Computed values

Ni2InBi [Pmn21], +3.6% uniaxial strain along [010], other dimensions held
functional: PET-OMat-S (machine-learned potential)
ΔE vs. the undeformed cell: 7.280 meV atom⁻¹
longitudinal stress in uniaxial tension (+) or compression (−): 3.446 GPa

wurtzite ZnS [P63mc], -1.2% biaxial strain in the (0001) plane
functional: MACE-MPA-0 (machine-learned potential)
V/N: 20 Å³/atom
experiment: unstrained ZnS (P63mc): volume 19.81 Å³/atom (diffraction)

ScNiZn [Cmcm]
functional: PET-OMat-S (machine-learned potential)
V/N: 16 Å³/atom

Ta2NbN3 [R32], +0.8% biaxial strain parallel to (10-10)
functional: SevenNet-l3i5 (machine-learned potential)
remark: without LO-TO splitting
top zone-centre optical mode: 555 cm^-1

Pb3SnNb2O9 [P-3m1], at the lattice parameters of Ba3SnNb2O9
functional: DFT (PBEsol)
calculated Eg: 0.8 eV

LiMgGa2Ge2 [P3m1], +4.5% shear strain between [0001] and [1-100]
functional: AM05
calculated Eg: 0.0 eV

Ga5AsSb4 [Imm2], under uniaxial strain of -0.75% in the [100] direction
functional: DFT (PBE)
first-shell Sb bond distance (max.): 2.694 Å
mean strain normal to the load axis: 0.169 %

InAl5P6 [P3m1]
functional: DFT (PBEsol)
total (electronic + ionic) dielectric constant: 11

C15 Au2Pb, -1.6% biaxial strain parallel to (001)
functional: EAM (force field)
lowest optical phonon frequency at Γ (imaginary shown as negative): 44.40 cm^-1

GaAl2As3 [P3m1]
functional: PBE+D3
V/N: 23 Å³/atom

TiSnO4 [Pnc2], under uniaxial strain of -2.4% in the [010] direction
functional: DFT (PBE)
lowest optical phonon frequency at Γ (imaginary shown as negative): 145.2 cm^-1
direction-averaged optical dielectric constant: 5.565
polarization-averaged long-wavelength refractive index: 2.359

Si2CGe [Cm], +1% biaxial strain parallel to (001)
functional: DFT (PBEsol)
lattice constant a: 13.06 Å
b-axis length: 3.476 Å
c-axis lattice parameter: 8.421 Å
crystal density: 3.830 g/cm³
mean nearest-neighbour (NN) spacing: 2.041 Å
min. Ge–1NN distance: 2.304 Å

trigonal Se [P3_121], +1% biaxial strain parallel to (0001)
functional: MACE-MPA-0+D3(BJ) (machine-learned potential)
ΔE vs. the undeformed cell: 0.433 meV atom⁻¹
average in-plane stress (σxx + σyy)/2 (tensile > 0): 0.239 GPa

Mg7ZnO8 [P2/m]
functional: MACE-MPA-0+D3(BJ) (machine-learned potential)
V/N: 9 Å³/atom

HfNb2N3 [P-3m1]
functional: PBE+rVV10L
remark: doubtful: it includes the strain energy of another functional's geometry
formation enthalpy: -1.4 eV atom⁻¹

Al2TeSe [R3m]
functional: PBE+D3(BJ)
crystal density: 3.941 g/cm³
mean nearest-neighbour (NN) spacing: 2.550 Å
lattice constant a: 3.904 Å
avg. NN distance at the Al site (4 neighbors): 2.565 Å

rock-salt InSb
functional: DFT (PBEsol)
V/N: 27 Å³/atom
experiment: InSb (F-43m): volume 34.12 Å³/atom (diffraction)

NbZrV2Si4 [Pmm2]
functional: SCAN
DOS within ~0.2 eV of EF: 0.595 states/eV per atom

SrCaS2 [R-3m]
functional: DFT (PBE)
remark: without LO-TO splitting
top zone-centre optical mode: 250 cm^-1

Li5CuCl6 [C2/m]
functional: DFT-LDA
remark: doubtful
reciprocal of the direction-averaged inverse hole effective mass: 6.551 m_e

rock-salt RbH [Fm-3m]
functional: DFT (PBE)
direction-averaged optical dielectric constant: 2.795
polarization-averaged long-wavelength refractive index: 1.672
birefringence Δn (ne − no): 0.000

In4S3Te3 [C2/m], -2% biaxial strain parallel to (100)
functional: rVV10
V/N: 28 Å³/atom

α-Al2O3 [R-3c]
functional: rigid-ion Morse (force field)
remark: without LO-TO splitting
top zone-centre optical mode: 926 cm^-1
experiment: highest zone-centre phonon 751 cm⁻¹ (corundum, ceramic, Raman backscattering)

η2-AlCu
functional: DFT (PBE)
formation enthalpy: -0.2 eV atom⁻¹
experiment: formation enthalpy -9.8 kcal/mol (298 K)